Ca3NSb (space group Pm-3m), -3% biaxial strain in the (111) plane
functional: PBE0@PBE
calculated band gap: 1.8 eV

Hf2N2S (space group P-3m1), at 9 gigapascals
functional: HSE06@PBE
calculated band gap: 1.9 eV

ordered Ga0.5Al0.5Sb (space group P-4m2)
functional: HSE06@PBE
calculated band gap: 1.0 eV

NiTiGe half-Heusler
functional: GW (G0W0 from PBE)
calculated band gap: 1.0 eV

TiHfCN (space group P3m1)
functional: r2SCAN+D3(BJ)-ATM
calculated band gap: 0.0 eV

body-centered cubic Ba
functional: PBEsol
calculated band gap: 0.0 eV
observed: band gap = 0 eV (bcc, a metal, no gap)

zinc-blende SiGe (space group F-43m)
functional: HSE06
calculated band gap: 1.1 eV
observed: Si0.5Ge0.5 (alloy, amorphous): optical gap = 1.45 eV (film, hydrogenated a-Si,Ge:H, about 50 at.% Ge, glow discharge, Tauc plot)

rock-salt CaS (space group Fm-3m), at 1 GPa
functional: r2SCAN
calculated band gap: 2.8 eV
observed: CaS (NaCl type, Fm-3m) at ambient pressure: band gap = 4.43 eV (single crystal, 2 K, indirect, X conduction band to Γ valence band)

antifluorite Rb2Se (space group Fm-3m)
functional: GW (G0W0 from PBE)
calculated band gap: 3.3 eV

ordered Rb0.25K0.75F (space group Pm-3m)
functional: PBEsol
calculated band gap: 5.8 eV

MoP (space group P-6m2), uniaxial strain ∥ [0001]: +1.6%, transverse dimensions constant
functional: PW91
calculated band gap: 0.0 eV
observed: unstrained MoP (P-6m2): band gap = 0 eV (a metal, no gap)

rock-salt BaTe
functional: PBE
calculated band gap: 1.6 eV

ordered CuBr0.5Cl0.5 (space group P-4m2)
functional: PBE
calculated band gap: 0.5 eV

NaAlSi (space group P4/nmm), at 4 GPa
functional: PBEsol
calculated band gap: 0.0 eV
observed: NaAlSi (P4/nmm) at ambient pressure: band gap = 0 eV (a metal, no gap)

GaSb, -1% uniaxial strain parallel to [001]
functional: PBEsol
calculated band gap: 0.0 eV
observed: unstrained GaSb (cubic, F-43m): band gap = 0.72 eV (300 K)

Zr2VB6 (space group R-3m)
functional: PBE
calculated band gap: 0.0 eV

MnP-type NiSi
functional: LDA
calculated band gap: 0.0 eV
observed: band gap = 0 eV (metallic, no gap)

B3 ZnO
functional: PBE+D3
calculated band gap: 0.9 eV
observed: band gap = 3.27 eV (zinc blende)

ScKTe2 (space group R-3m)
functional: PBEsol
calculated band gap: 0.7 eV

antifluorite Na2S (space group Fm-3m), at 8 gigapascals
functional: B3LYP
calculated band gap: 4.7 eV

Al2ScN3 (space group I-4m2), keeping the GaAl2N3 lattice
functional: r2SCAN
calculated band gap: 2.8 eV

SrHBr (space group P4/nmm)
functional: HSE06@PBE
calculated band gap: 4.8 eV

zinc-blende CdS (space group F-43m), uniaxial strain ∥ [111]: +3.6%, transverse dimensions constant
functional: GW (G0W0 from PBE)
calculated band gap: 1.8 eV
observed: unstrained CdS (sphalerite, F-43m): band gap = 2.4 eV

AlCu2Ag (space group P-6m2), keeping the AgCu2Sn lattice
functional: rev-vdW-DF2
calculated band gap: 0.0 eV

KCl
functional: PBEsol
calculated band gap: 5.1 eV
observed: band gap = 8.5 eV

α-B (space group R-3m), (0001)-plane biaxial strain: -2%
functional: r2SCAN0
calculated band gap: 2.3 eV
observed: unstrained B (phase not stated): band gap = 1.55 eV (298 K)

B3N2As (space group I-4m2)
functional: LDA
calculated band gap: 0.8 eV

ordered Sc0.5Ga0.5N (space group R-3m), biaxially strained by +1% in the (0001) plane, cell otherwise fixed
functional: WC
calculated band gap: 1.4 eV

wurtzite LiI, strained +1.5% in shear between [11-20] and [0001]
functional: HSE06@PBE
calculated band gap: 5.3 eV
observed: LiI (P63mc): optical gap = 6.12 eV (film, exciton spectrum)

Sr2H2BrCl (space group P4mm)
functional: HSE06@PBE
calculated band gap: 5.1 eV

NaCl
functional: PW91
calculated band gap: 5.2 eV
observed: band gap = 8.61 eV (NaCl structure)

rock-salt CaSe (space group Fm-3m)
functional: PBE
calculated band gap: 2.0 eV
observed: band gap = 3.85 eV (NaCl structure, 2 K, indirect, X-Gamma)